| Crystal | Space group | Case | experimental value | Functional | Remark | Calculated smallest direct gap [eV] |
|---|---|---|---|---|---|---|
| Ba2SnZrO6 | P4/mmm | - | BaZr0.5Sn0.5O3 (alloy, Pm-3m): band gap 4.2 eV (UV-vis diffuse reflectance at room temperature) | DFT (PBEsol) | - | 2.546 |
| ordered WS1.75Se0.25 | P3m1 | -2% strain applied along the [11-20] axis | - | GFN1-xTB (tight binding) | doubtful: it relaxed to a cell whose proportions differ from the given one's by over 8% | 1.631 |
| Hf2ZrGeO8 | P2/m | -0.5% equibiaxial strain in (001) | - | HSE06@PBE | - | 4.437 |
| Sn5Zn2O7 | C2/m | - | - | HSEsol | - | 0.941 |
| YTaO4 | P-4m2 | - | YTaO4 (C2/c): band gap 5.0 eV (transmittance) | GW (G0W0 from PBE) | - | 4.279 |
| BaCa2PAs | P4mm | - | - | DFT (PBEsol) | - | 1.812 |
| TlNbO4 | Cmmm | - | - | hybrid DFT (HSE06) | - | 2.871 |
| α-CaF2 | - | +2% (001) biaxial strain, out-of-plane dimension fixed | unstrained CaF2 (Fm-3m): smallest direct gap 12.1 eV (far-UV reflectance) | WC | - | 7.251 |
| Al2TaNbO8 | Cm | +2.4% equibiaxial strain in (001) | - | DFT (PBE) | - | 3.724 |
| MgGeN2 | P3m1 | ε = +3% along [0001], all other strain components zero | MgGeN2 (Pna21): band gap 4.28 eV (film, optical transmittance) | DFT (PBEsol) | doubtful: the gap is so narrow that the bands may be crossed or inverted | 0.107 |
| SbNbO4 | Cmmm | - | SbNbO4 (Pna21): band gap 3.1 eV (powder) | DFT-LDA | - | 0.402 |
| alpha-As2Te3 | C2/m | - | band gap 1.0 eV (298 K) | DFT-LDA | - | 0.427 |
| Sr2BN2Cl | R-3m | - | - | HSE06@PBE | - | 4.092 |
| SrCaTi2O6 | I-42m | -1.5% equibiaxial strain in (001) | - | DFT (PBE) | - | 2.248 |
| anatase-type ZrO2 | - | - | ZrO2 (monoclinic, P21/c): smallest direct gap 5.3 eV (electron energy loss spectroscopy) | DFT (r2SCAN) | - | 4.707 |
| In2Ga4ScAlSe12 | P1 | +1.5% biaxial strain in the (010) plane | - | PBEsol0 | - | 2.058 |
| Rb2SrPbBr6 | P21/c | -1.2% uniaxial strain along [100] | - | DFT-LDA | - | 2.479 |
| In2AlBN4 | P3m1 | under an applied pressure of 8 GPa | - | DFT-LDA | - | 0.836 |
| stishovite (SiO2) | - | - | optical gap 8.75 eV (single crystal, 290 K, optical absorption threshold) | HSEsol | - | 7.455 |
| H2CdO2 | - | two-dimensional (2D) nanosheet, in-plane strain: -2%, biaxial | - | PBEsol+SOC | - | 2.153 |
| ordered Sn0.25Si0.75 | R3m | -1.5% strain applied along the [0001] axis | - | PBEsol0 | - | 1.506 |
| γ-Ag3SI | - | - | Ag3SI (α, Im-3m): optical gap 1.47 eV (298 K, quenched, photoacoustic spectroscopy) | DFT-LDA | - | 0.878 |
| AlH3 | R-3c | -0.75% biaxial strain in the (10-10) plane | unstrained AlH3 (R-3c): optical gap 3.72 eV (powder, UV-vis diffuse reflectance absorption edge) | HSE06@PBE | - | 3.930 |
| cubic SrTiO3 | Pm-3m | - | smallest direct gap 3.75 eV (perovskite, ellipsometry) | hybrid DFT (HSE06) | - | 3.554 |